hcp Zn (space group P63/mmc) | r²SCAN | V/N: 14.3 A^3/atom; vs measured: volume = 15.21 Å³/atom (diffraction)
Al2BP3 (space group I-4m2) | r²SCAN | calculated bandgap energy: 1.18 eV